Computed values

Formula, Space group, Method, Result, experimental value
Mo3Sb7, Im-3m, PBEsol + SOC, electron–phonon coupling constant λ 0.89; percentage of the electron-phonon coupling constant λ from the three lowest branches 10 %; superconducting transition temperature 7.5 K; Tc^aniso 8.0 K; critical temperature Tc estimated with McMillan's equation 7.8 K; Tc (Allen-Dynes) 8.1 K, "electron–phonon coupling constant = 0.57 (polycrystal, by McMillan's formula, McMillan equation), superconducting temperature = 2.35 K (in the slightly tetragonal phase below 53 K, by heat capacity, on a single crystal)"
ZrTa2Al4, I4/mmm, DFT (r2SCAN), electron–phonon coupling constant λ 0.17; percentage of the electron-phonon coupling constant λ from the three lowest branches 29 %; superconducting transition temperature 0.00 K; Tc^aniso 0.00 K; electronic heat capacity coefficient renormalised by electron-phonon coupling 3.9 mJ/(K² mol of formula units); electronic density of states N(EF) for both spin directions 0.20 per eV per atom, -
Sr2Cu3AlGe4, P-4m2, DFT (r2SCAN), electron–phonon coupling constant λ 0.35; percentage of the electron-phonon coupling constant λ from the three lowest branches 21 %; superconducting transition temperature 0.00 K; Tc^aniso 0.00 K; electronic heat capacity coefficient renormalised by electron-phonon coupling 9.1 mJ/(K² mol of formula units); electronic density of states N(EF) for both spin directions 0.29 per eV per atom, -
Hf2C, Fd-3m, DFT (r2SCAN), electron–phonon coupling constant λ 0.18; percentage of the electron-phonon coupling constant λ from the three lowest branches 17 %; superconducting transition temperature 0.00 K; Tc^aniso 0.00 K; electronic heat capacity coefficient renormalised by electron-phonon coupling 2.9 mJ/(K² mol of formula units); electronic density of states N(EF) for both spin directions 0.35 per eV per atom, -
MnP-type MoAs, Pnma, DFT (r2SCAN), electron–phonon coupling constant λ 0.49; percentage of the electron-phonon coupling constant λ from the three lowest branches 28 %; superconducting transition temperature 1.3 K; Tc^aniso 1.5 K; critical temperature Tc estimated with McMillan's equation 1.4 K; Tc (Allen-Dynes) 1.5 K, -
Bi3Se4, R-3m, PBEsol + SOC, electron–phonon coupling constant λ 0.70; percentage of the electron-phonon coupling constant λ from the three lowest branches 22 %; superconducting transition temperature 2.4 K; Tc^aniso 2.4 K; critical temperature Tc estimated with McMillan's equation 2.7 K; Tc (Allen-Dynes) 2.7 K, -
hexagonal osmium diboride, -, DFT (r2SCAN), electron–phonon coupling constant λ 0.65; percentage of the electron-phonon coupling constant λ from the three lowest branches 64 %; superconducting transition temperature 4.7 K; Tc^aniso 6.8 K; critical temperature Tc estimated with McMillan's equation 5.4 K; Tc (Allen-Dynes) 5.6 K, "OsB2 (Pmmn): superconducting temperature = 2.1 K (by heat capacity, on a single crystal); OsB2 (orthorhombic, Pmmn): electron–phonon coupling constant = 0.41 (ceramic, by McMillan's formula, heat capacity and Tc)"
C14 Laves phase ZrRe2, -, PBEsol + SOC, electron–phonon coupling constant λ 0.88; percentage of the electron-phonon coupling constant λ from the three lowest branches 11 %; superconducting transition temperature 7.9 K; Tc^aniso 8.5 K; critical temperature Tc estimated with McMillan's equation 8.1 K; Tc (Allen-Dynes) 8.5 K, "electron–phonon coupling constant = 0.7 (hexagonal MgZn2-type C14 Laves phase, ceramic, by McMillan's formula, specific heat with McMillan formula), superconducting temperature = 6.8 K (Laves)"
Pd3Cu2Ag, P4/mmm, DFT (r2SCAN), electron–phonon coupling constant λ 0.17; percentage of the electron-phonon coupling constant λ from the three lowest branches 43 %; superconducting transition temperature 0.00 K; Tc^aniso 0.00 K; electronic heat capacity coefficient renormalised by electron-phonon coupling 7.6 mJ/(K² mol of formula units); electronic density of states N(EF) for both spin directions 0.46 per eV per atom, -
C14 LuMg2, -, DFT (r2SCAN), electron–phonon coupling constant λ 0.32; percentage of the electron-phonon coupling constant λ from the three lowest branches 17 %; superconducting transition temperature 0.00 K; Tc^aniso 0.00 K; electronic heat capacity coefficient renormalised by electron-phonon coupling 7.4 mJ/(K² mol of formula units); electronic density of states N(EF) for both spin directions 0.79 per eV per atom, -
PdAs2, Pa-3, DFT (r2SCAN), electron–phonon coupling constant λ 0.10; percentage of the electron-phonon coupling constant λ from the three lowest branches 16 %; superconducting transition temperature 0.00 K; Tc^aniso 0.00 K; electronic heat capacity coefficient renormalised by electron-phonon coupling 1.1 mJ/(K² mol of formula units); electronic density of states N(EF) for both spin directions 0.15 per eV per atom, -
Ta2Se, P4/nmm, DFT (r2SCAN), electron–phonon coupling constant λ 1.12; percentage of the electron-phonon coupling constant λ from the three lowest branches 51 %; superconducting transition temperature 8.7 K; Tc^aniso 9.3 K; critical temperature Tc estimated with McMillan's equation 8.7 K; Tc (Allen-Dynes) 9.4 K, "electron–phonon coupling constant = 0.61 (layered tetragonal, tP6, ceramic, by McMillan's formula, heat capacity with McMillan equation), superconducting temperature = 3.8 K (by susceptibility, resistivity and heat capacity, on a polycrystal)"
Mg2AgAu4Zn, P4/mmm, PBEsol + SOC, electron–phonon coupling constant λ 0.36; percentage of the electron-phonon coupling constant λ from the three lowest branches 32 %; superconducting transition temperature 0.00 K; Tc^aniso 0.00 K; electronic heat capacity coefficient renormalised by electron-phonon coupling 7.3 mJ/(K² mol of formula units); electronic density of states N(EF) for both spin directions 0.28 per eV per atom, -
GdGa, Cmcm, DFT (PBEsol), λep (minority spin) 0.46; minority-spin transport electron-phonon coupling constant 0.48, -
La3As2Te, P-3m1, DFT (r2SCAN), electron–phonon coupling constant λ 0.16; percentage of the electron-phonon coupling constant λ from the three lowest branches 9 %; superconducting transition temperature 0.00 K; Tc^aniso 0.00 K; electronic heat capacity coefficient renormalised by electron-phonon coupling 4.6 mJ/(K² mol of formula units); electronic density of states N(EF) for both spin directions 0.28 per eV per atom, -
Y2AgIn, Fm-3m, DFT (r2SCAN), electron–phonon coupling constant λ 0.38; percentage of the electron-phonon coupling constant λ from the three lowest branches 59 %; superconducting transition temperature 0.00 K; Tc^aniso 0.00 K; electronic heat capacity coefficient renormalised by electron-phonon coupling 8.0 mJ/(K² mol of formula units); electronic density of states N(EF) for both spin directions 0.62 per eV per atom, -